Crystal; Symmetry; System; experimental value; Method; Remark; Result
BaTiAs2O8; P-3; -; -; DFT-HSE06; -; "calculated density 4.358 g/cm³; average nearest-neighbour interatomic distance 1.812 Å; lattice parameter along the a axis 5.141 Å; mean distance between the titanium site and the 6 closest atoms 1.934 Å"
LaAl2SiSn; P3m1, #156; -; -; DFT-r2SCAN; -; "calculated density 4.609 g/cm³; average nearest-neighbour interatomic distance 2.681 Å; lattice parameter along the a axis 4.428 Å; cell parameter along the c axis 7.208 Å; mean distance between the lanthanum site and the 6 closest atoms 3.215 Å"
Mo3Nb2Hf; Cmmm, #65; -; -; DFT-r2SCAN; -; "calculated density 10.52 g/cm³; average nearest-neighbour interatomic distance 2.743 Å; lattice parameter along the a axis 3.252 Å; unit-cell parameter b 4.717 Å; cell parameter along the c axis 13.42 Å; mean distance between the hafnium site and the 8 closest atoms 2.848 Å"
GaAlLaCaSi2; C2/m, #12; -; -; DFT-r2SCAN; -; "calculated density 4.095 g/cm³; average nearest-neighbour interatomic distance 2.668 Å; lattice parameter along the a axis 19.31 Å; unit-cell parameter b 4.164 Å; cell parameter along the c axis 7.217 Å; β (conventional cell) 111.9 deg"
AlGa3PSb3; Amm2, #38; -; -; DFT-r2SCAN; -; "calculated density 4.901 g/cm³; average nearest-neighbour interatomic distance 2.527 Å; lattice parameter along the a axis 4.230 Å; unit-cell parameter b 8.460 Å; cell parameter along the c axis 11.97 Å; mean distance between the antimony site and the 4 closest atoms 2.634 Å"
A15 AlV3; -; -0.75% axial strain in the [110] direction; -; DFT-PBEsol; -; "calculated density 5.558 g/cm³; average nearest-neighbour interatomic distance 2.372 Å; distance from vanadium to the closest atom in its first coordination shell 2.204 Å; distance from vanadium to the furthest atom in its first coordination sphere 3.011 Å; mean strain normal to the load axis 0.471 %"
Fe3In; Pm-3m; -; -; DFT-r2SCAN; -; "calculated density 8.447 g/cm³; average nearest-neighbour interatomic distance 2.697 Å; lattice parameter along the a axis 3.815 Å; mean distance between the indium site and the 12 closest atoms 2.697 Å"
NbAg3S4; I-43m, #217; -; -; DFT-r2SCAN; -; "calculated density 5.761 g/cm³; average nearest-neighbour interatomic distance 2.485 Å; lattice parameter along the a axis 6.797 Å; mean distance between the silver site and the 4 closest atoms 2.795 Å"
Cu5Sn; C2; -; -; DFT-PBEsol; -; "calculated density 9.323 g/cm³; average nearest-neighbour interatomic distance 2.585 Å; lattice parameter along the a axis 7.949 Å; unit-cell parameter b 4.573 Å; cell parameter along the c axis 5.053 Å; β (conventional cell) 122.2 deg"
ordered Mg0.25Cd0.75S; P-43m, #215; -0.8% equibiaxial strain in (001); -; DFT-HSE06; -; "calculated density 4.128 g/cm³; average nearest-neighbour interatomic distance 2.488 Å; distance from magnesium to the closest atom in its first coordination shell 2.455 Å; distance from magnesium to the furthest atom in its first coordination sphere 2.455 Å; out-of-plane strain normal to (001) 1.118 %"
NiPt7; Fm-3m, #225; +2% equibiaxial strain in (001); -; DFT-r2SCAN; -; "calculated density 19.64 g/cm³; average nearest-neighbour interatomic distance 2.751 Å; distance from nickel to the closest atom in its first coordination shell 2.751 Å; distance from nickel to the furthest atom in its first coordination sphere 2.814 Å; out-of-plane strain normal to (001) -2.628 %"
ZnMg4S4Te; I-4, #82; -; -; DFT-r2SCAN; -; "calculated density 2.916 g/cm³; average nearest-neighbour interatomic distance 2.439 Å; lattice parameter along the a axis 9.100 Å; cell parameter along the c axis 5.755 Å; mean Zn–neighbor distance (4 nearest neighbors) 2.369 Å; mean Mg–neighbor distance (4 nearest neighbors) 2.533 Å"
Hg4Sn2Se5Te; P3m1, #156; -; -; DFT-r2SCAN; -; "calculated density 6.850 g/cm³; average nearest-neighbour interatomic distance 2.764 Å; lattice parameter along the a axis 4.752 Å; cell parameter along the c axis 19.36 Å; mean distance between the tin site and the 4 closest atoms 2.780 Å"
AgGaSiSe4; I-4; -; AgGaSiSe4 (orthorhombic): density 5.003 g/cm³ (180 K, calculated from X-ray cell); DFT-r2SCAN; -; "calculated density 4.984 g/cm³; average nearest-neighbour interatomic distance 2.364 Å; lattice parameter along the a axis 5.811 Å; cell parameter along the c axis 10.29 Å; mean distance between the gallium site and the 4 closest atoms 2.432 Å"
Ga2CdSe2Te2; C2, #5; -; -; DFT-PBEsol; -; "calculated density 5.563 g/cm³; average nearest-neighbour interatomic distance 2.521 Å; lattice parameter along the a axis 8.261 Å; unit-cell parameter b 11.18 Å; cell parameter along the c axis 5.893 Å; β (conventional cell) 133.2 deg"
AgYSrSe3; Cmcm, #63; -; -; DFT-PBEsol; -; "calculated density 5.848 g/cm³; average nearest-neighbour interatomic distance 2.718 Å; lattice parameter along the a axis 4.127 Å; unit-cell parameter b 13.61 Å; cell parameter along the c axis 10.54 Å; mean distance between the yttrium site and the 6 closest atoms 2.892 Å"
ZrOTe; P4/nmm, #129; -; -; DFT-r2SCAN; -; "calculated density 6.276 g/cm³; average nearest-neighbour interatomic distance 2.483 Å; lattice parameter along the a axis 3.657 Å; cell parameter along the c axis 9.294 Å; mean distance between the tellurium site and the 13 closest atoms 3.430 Å"
BiPdCa; F-43m, #216; -; -; DFT-r2SCAN; -; "calculated density 7.645 g/cm³; average nearest-neighbour interatomic distance 2.927 Å; lattice parameter along the a axis 6.760 Å; mean distance between the calcium site and the 4 closest atoms 2.927 Å"
TaAu2; I4/mmm; -; -; DFT-r2SCAN; -; "calculated density 18.41 g/cm³; average nearest-neighbour interatomic distance 2.824 Å; lattice parameter along the a axis 3.414 Å; cell parameter along the c axis 8.899 Å; mean distance between the tantalum site and the 10 closest atoms 2.864 Å"
barium carbonate (BaCO3); R32, #155; -; BaCO3 (witherite, Pnma): density 4.3 g/cm³; DFT-HSE06; -; "calculated density 3.846 g/cm³; average nearest-neighbour interatomic distance 1.569 Å; lattice parameter along the a axis 5.379 Å; cell parameter along the c axis 10.20 Å; mean distance between the barium site and the 6 closest atoms 2.696 Å"
V3Zn; Pm-3n; -; -; DFT-PBEsol; -; "calculated density 6.971 g/cm³; average nearest-neighbour interatomic distance 2.420 Å; lattice parameter along the a axis 4.702 Å; mean distance between the zinc site and the 12 closest atoms 2.628 Å"
In4SSe3Te2; R3m, #160; -; -; r2SCAN+D3(BJ); -; "calculated density 6.113 g/cm³; average nearest-neighbour interatomic distance 2.749 Å; lattice parameter along the a axis 4.014 Å; cell parameter along the c axis 57.44 Å; avg. 1NN shell distance (In site) 2.819 Å"
TaSn2S3Te3; P3m1, #156; -; -; r2SCAN+rVV10; -; "calculated density 6.351 g/cm³; average nearest-neighbour interatomic distance 2.703 Å; lattice parameter along the a axis 3.754 Å; cell parameter along the c axis 19.23 Å; mean distance between the tantalum site and the 3 closest atoms 2.517 Å"
Sc2TeSeH2; P-6m2, #187; -; -; DFT-r2SCAN; -; "calculated density 5.411 g/cm³; average nearest-neighbour interatomic distance 2.379 Å; lattice parameter along the a axis 3.696 Å; cell parameter along the c axis 7.742 Å; mean distance between the scandium site and the 3 closest atoms 2.134 Å"
vanadium ditelluride (VTe2); P6_3mc, #186; -; -; rVV10; -; "calculated density 6.309 g/cm³; average nearest-neighbour interatomic distance 2.741 Å; lattice parameter along the a axis 3.728 Å; cell parameter along the c axis 13.39 Å; mean distance between the vanadium site and the 6 closest atoms 2.742 Å"
SnZn2Mg2SiO8; C2/m, #12; -; -; DFT-r2SCAN; -; "calculated density 5.126 g/cm³; average nearest-neighbour interatomic distance 1.892 Å; lattice parameter along the a axis 10.27 Å; unit-cell parameter b 5.877 Å; cell parameter along the c axis 5.966 Å; β (conventional cell) 125.2 deg"
LuAu4; I4/mmm; -; -; DFT-PBEsol; -; "calculated density 16.58 g/cm³; average nearest-neighbour interatomic distance 2.750 Å; lattice parameter along the a axis 6.583 Å; cell parameter along the c axis 4.451 Å; mean distance between the lutetium site and the 8 closest atoms 2.954 Å"
SnPd2Li; Fm-3m, #225; -; a = 6.264 Å (Heusler L21, 300 K, powder XRD); DFT-r2SCAN; -; "calculated density 9.017 g/cm³; average nearest-neighbour interatomic distance 2.725 Å; lattice parameter along the a axis 6.294 Å; mean distance between the lithium site and the 8 closest atoms 2.725 Å"
FePb2; P42/mnm; -; -; DFT-r2SCAN; not the ground state; "calculated density 9.784 g/cm³; average nearest-neighbour interatomic distance 2.654 Å; lattice parameter along the a axis 6.684 Å; cell parameter along the c axis 3.573 Å; mean distance between the lead site and the 4 closest atoms 2.925 Å"
Hg2Cd2PbSe5; I-4m2, #119; -; -; DFT-r2SCAN; -; "calculated density 6.551 g/cm³; average nearest-neighbour interatomic distance 2.697 Å; lattice parameter along the a axis 4.421 Å; cell parameter along the c axis 31.85 Å; mean distance between the lead site and the 4 closest atoms 2.944 Å"
La3SnO; Pm-3m; -1.6% biaxial strain in the (001) plane; -; DFT-r2SCAN; -; "calculated density 7.215 g/cm³; average nearest-neighbour interatomic distance 2.710 Å; distance from lanthanum to the closest atom in its first coordination shell 2.490 Å; distance from lanthanum to the furthest atom in its first coordination sphere 2.559 Å; out-of-plane strain normal to (001) 1.133 %"
FeWB4; Immm; -; -; DFT-PBEsol; -; "calculated density 9.559 g/cm³; average nearest-neighbour interatomic distance 1.932 Å; lattice parameter along the a axis 2.978 Å; unit-cell parameter b 5.301 Å; cell parameter along the c axis 6.227 Å; mean distance between the iron site and the 12 closest atoms 2.331 Å"